{"compound": "Zn8SeTe7", "space_group": "P3m1, trigonal", "method": "DD-r2SCANH", "calculated band gap [eV]": 1.91}
{"compound": "LiCu", "space_group": "Pm-3m, cubic", "method": "DFT-r2SCAN", "calculated band gap [eV]": 0.00}
{"compound": "ZrSrO2S", "space_group": "P4mm, tetragonal", "method": "DFT-PBEsol", "formation energy [eV per atom]": -2.92}
{"compound": "Ca3Sr2Ba", "space_group": "P4/mmm, tetragonal", "method": "DFT-r2SCAN", "lattice constant a [Å]": 4.773, "lattice constant c [Å]": 13.48, "density [g/cm³]": 2.340, "mean distance to the nearest neighbour [Å]": 4.032, "mean distance from Sr to its 14 nearest neighbours [Å]": 4.295}
{"compound": "CaAuZn2Si", "space_group": "I4mm", "system": "-3.6% uniaxial strain along [100]", "method": "PET-OMAD-S (machine-learned potential)", "remark": "without LO-TO splitting", "highest zone-center phonon [cm⁻¹]": 340}
{"compound": "RbNaCa2P2", "space_group": "P4mm", "method": "r2SCAN+D4", "calculated smallest direct gap [eV]": 1.544}
{"compound": "Pt2YbSi2", "space_group": "I4/mmm, tetragonal", "method": "r2SCAN+rVV10", "remark": "doubtful: it includes the strain energy of another functional's geometry", "formation energy [eV per atom]": -1.02}
{"compound": "TiWC2", "space_group": "R-3m, rhombohedral", "method": "PBEsol+DMFT", "largest lasting moment of a d shell in the paramagnet [μB]": 0.012, "largest instantaneous moment of a d shell [μB]": 1.504, "mass enhancement of the quasiparticles": 1.029}
{"compound": "LuScO4", "space_group": "Cm", "method": "DFT-HSE06", "remark": "doubtful", "electron effective mass [electron masses]": 1.47}
{"compound": "SnPbAgNaCl6", "space_group": "R3, rhombohedral", "method": "DFT-r2SCAN", "remark": "doubtful: two programs disagree under PBEsol", "birefringence (extraordinary less ordinary index)": -0.032}
{"compound": "Tl2SCl6", "space_group": "Fm-3m, cubic", "system": "using the Cs2SCl6 cell parameters", "method": "DFT-PBEsol", "remark": "without LO-TO splitting", "highest zone-center phonon [cm⁻¹]": 333}
{"compound": "ZnCdAt4", "space_group": "P2221", "system": "+1.8% shear strain between [010] and [001]", "method": "DFT-HSE06", "calculated band gap [eV]": 2.67}
{"compound": "MgLuNO", "space_group": "P4/mmm", "method": "HSE12s", "calculated band gap [eV]": 2.35}
{"compound": "NbTaN2", "space_group": "Pmm2, orthorhombic", "method": "DFT (LDA)", "density of states within about 0.2 eV of the Fermi level [states/eV per atom]": 0.072}
{"compound": "Ga2AlP3", "space_group": "P3m1", "system": "+1% biaxial strain in the (0001) plane", "method": "DFT-PBEsol", "volume [Å³ per atom]": 20.5}
{"compound": "CaClI", "space_group": "P3m1, trigonal", "method": "DFT-HSE06", "calculated band gap [eV]": 5.00}
{"compound": "Sn2Pb3CdS6", "space_group": "Pm, monoclinic", "system": "6 GPa", "method": "BLYP", "volume [Å³ per atom]": 25.0}
{"compound": "Al3GaInN5", "space_group": "R3m, rhombohedral", "system": "(0001)-plane biaxial strain: +1.5%", "method": "DFT-PBEsol", "calculated smallest direct gap [eV]": 1.297}
{"compound": "Pb3In2O5Se", "space_group": "P4/mmm", "method": "DFT (LDA)", "volume [Å³ per atom]": 16.4}
{"compound": "chalcopyrite GaCuSe2", "system": "2 GPa", "measured": "GaCuSe2 (I-42d) at ambient pressure: volume 21.76 Å³/atom (293 K, diffraction)", "method": "DFT-PBEsol", "volume [Å³ per atom]": 21.0}
{"compound": "MgTi2W", "space_group": "P4/mmm", "method": "HISS", "density of states within about 0.2 eV of the Fermi level [states/eV per atom]": 0.597, "mean Fermi velocity [10⁵ m/s]": 2.732}
{"compound": "Ga3AlP3As", "space_group": "R3m, rhombohedral", "method": "HISS", "calculated smallest direct gap [eV]": 2.738}
{"compound": "Cu2Co2NiTa", "space_group": "Imm2, orthorhombic", "method": "DFT-PBEsol", "volume [Å³ per atom]": 11.8}
{"compound": "Mo2W2TaC5", "space_group": "P3m1, trigonal", "method": "MACE-MPA-0 (machine-learned potential)", "lowest optical phonon at the zone centre (negative if imaginary) [cm⁻¹]": 65.88}
{"compound": "AuLaAs", "space_group": "P3m1, trigonal", "method": "DFT-PBEsol", "remark": "without LO-TO splitting", "highest zone-center phonon [cm⁻¹]": 194}
{"compound": "AlGaN2", "space_group": "P4/nmm, tetragonal", "system": "(001)-plane biaxial strain: +1.6%", "method": "DFT (LDA)", "energy relative to the unstrained cell [meV/atom]": 6.024, "mean in-plane stress, positive in tension [GPa]": 6.520}
{"compound": "Ti2TaZrGe2", "space_group": "P4mm, tetragonal", "method": "optB86b-vdW", "remark": "doubtful: it includes the strain energy of another functional's geometry", "formation energy [eV per atom]": -0.61}
{"compound": "Mg2AsP7", "space_group": "P1, triclinic", "system": "(001)-plane biaxial strain: +2%", "method": "DFT-PBEsol", "volume [Å³ per atom]": 20.3}
{"compound": "LuSbO4", "space_group": "I41/a, tetragonal", "method": "HISS", "remark": "doubtful: the cell is unstable against strain in DFT", "bulk modulus [GPa]": 161}
{"compound": "AlCd2PN4", "space_group": "Pmn21, orthorhombic", "method": "SOGGA11-X", "calculated smallest direct gap [eV]": 4.390}
{"compound": "TmBi2O4I", "space_group": "P4/mmm", "method": "DFT-HSE06", "magnetic moment [μB per atom]": 0.25}
{"compound": "HgPdHf4", "space_group": "P4/mmm, tetragonal", "method": "SevenNet-l3i5 (machine-learned potential)", "formation energy [eV per atom]": -0.33}